First-principles data

When CoNi2Sn8 in P-1 is calculated with PBEsol, the average volume per atom is 21 Å^3/atom.
When BaBF5 in Pmn21 (+1.5% biaxial strain in the (001) plane) is calculated with HSE06, the first-shell B bond distance (max.) is 1.417 Å.
We ran SOGGA on ScP in P63/mmc (B4-type starting model) and found that its average volume per atom is 22 Å^3/atom. In experiments on ScP (Fm-3m), the volume is 18.74 Å³/atom (diffraction).
When In7Te10 in R32 is calculated with LDA, the calculated direct band gap is 0.725 eV.
When MgPb3S4 in C2/m (biaxially strained by +2% in the (001) plane, cell otherwise fixed) is calculated with TPSSh, the calculated band gap is 1.4 eV.
We ran LC-ωPBE on Cd4SSe2Te in Amm2 and found that its calculated direct band gap is 5.618 eV.
We ran HSE06 on double perovskite Sr2YTaO6 (at 8 GPa) and found that its calculated direct band gap is 5.617 eV. Measurements on Sr2YTaO6 (P21/c) at ambient pressure find a band gap of 4.7 eV (powder, diffuse reflectance).
We ran HSE06 on Ag2HfSO6 in Fm-3m (at 7.5 GPa) and found that its average volume per atom is 10 Å^3/atom.
We ran r2SCAN+rVV10 on NiAs-type ScTe in P63/mmc and found that its average volume per atom is 25 Å^3/atom.
We ran rMS-RPBEl on BaAgInGa2 in Imm2 and found that its density of states within about 0.2 eV of the Fermi energy is 0.395 states/eV per atom.
We ran LDA on Mo2NbSe2Te4 in P3m1 and found that its density of states within about 0.2 eV of the Fermi energy is 0.495 states/eV per atom.
When Cd2LaPt in Cmcm is calculated with PET-MAD-S 1.6 (machine-learned potential), the Voigt–Reuss–Hill shear modulus is 21.92 GPa, the Hill-averaged Young's modulus is 59.63 GPa, the Poisson's ratio (Voigt–Reuss–Hill average) is 0.360, the longitudinal wave speed cL in a polycrystal is 3.163 km s⁻¹, the S-wave velocity of the polycrystalline material is 1.480 km s⁻¹ and the θD^el is 174.0 K.
We ran vdW-DF2 on Ru4IrCo in P3m1 (-2.4% strain along [11-20], no Poisson relaxation) and found that its density of states within about 0.2 eV of the Fermi energy is 0.891 states/eV per atom, its DOS spin polarization near EF is -3.19 % and its maximum atom-resolved spin moment is 1.212 μB.
We ran r²SCAN on CdMnTe2 in Cm ((001)-plane biaxial strain: +1%) and found that its unit-cell parameter a is 7.941 Å, its unit cell dimension b is 4.622 Å, its unit-cell edge length c is 7.824 Å, its theoretical density is 5.193 g/cc, its ⟨dNN⟩ is 2.771 Å and its distance from tellurium to the closest atom in its first coordination shell is 2.743 Å.
We ran ωB97X on Cu4CdHgBr8 in Amm2 and found that its calculated band gap is 6.3 eV.
When Zn2STe in I-42d is calculated with evGW0@PBEsol, the calculated band gap is 2.8 eV. As measured, ZnS0.5Te0.5 (alloy) has a band gap of 2.36 eV.
We ran r²SCAN on Ag2HgSnSTe3 in Cm ((010)-plane biaxial strain: -0.8%) (remark: doubtful: the gap is so narrow that the bands may be crossed or inverted) and found that its calculated band gap is 0.1 eV.
When YNiSb in F-43m ((001)-plane biaxial strain: -0.8%) is calculated with LDA (remark: doubtful: the gap is so narrow that the bands may be inverted), the hole eff. mass (directional harmonic avg.) is 0.276 m_e.
We ran r²SCAN on CdHg3Te4 in Amm2 and found that its enthalpy of formation is -0.3 eV per atom.
When AgSnGe2Te4 in P2/m (+1.5% strain applied along the [010] axis) is calculated with PBEsol, the average volume per atom is 26 Å^3/atom.
When HfNbMoS6 in R3 is calculated with LDA (remark: not the ground state), the density of states within about 0.2 eV of the Fermi energy is 0.690 states/eV per atom and the maximum atom-resolved spin moment is 0.000 μB.
We ran PBEsol on Ti3GeN2 in P63/mmc ((11-20)-plane biaxial strain: -2.25%) and found that its average volume per atom is 11 Å^3/atom.
When Mo2W5 in R-3m is calculated with PBEsol, the average volume per atom is 16 Å^3/atom.
We ran MACE-MPA-0 (machine-learned potential) on KBa2O6Br in Fm-3m and found that its bulk elastic modulus is 72 GPa.
When AuCuIn2 in P3m1 is calculated with WC (remark: doubtful), the average band velocity magnitude at EF is 8.187 10⁵ m/s.
When Zr4SnSe10 in C2/m is calculated with r2SCAN+D3(BJ), the enthalpy of formation is -1.3 eV per atom.
When MgTaCo4Ga2 in P4/mmm is calculated with PBEsol, the magnetic moment per atom is 0.1 μB per atom.
We ran PET-OMAD-S (machine-learned potential) on PtAlO4 in Cmmm and found that its energy relative to the I41md ordering is 28.30 meV/atom.
When AcCd2BiO6 in R3 (R3 order with 40% unlike pairs) is calculated with mTASK, the calculated band gap is 1.9 eV.
When LaAlTiO5 in C2/c ((001)-plane biaxial strain: -1.5%) is calculated with PBEsol, the calculated band gap is 3.4 eV.
When CaB2S4 in I4/m is calculated with PBEsol, the average volume per atom is 18 Å^3/atom.
When BaTiS3 in P3m1 is calculated with HSE06, the calculated direct band gap is 1.615 eV. In the lab, BaTiS3 (hexagonal room-temperature phase, P63cm) shows a band gap of 0.3 eV (300 K, scanning tunnelling spectroscopy).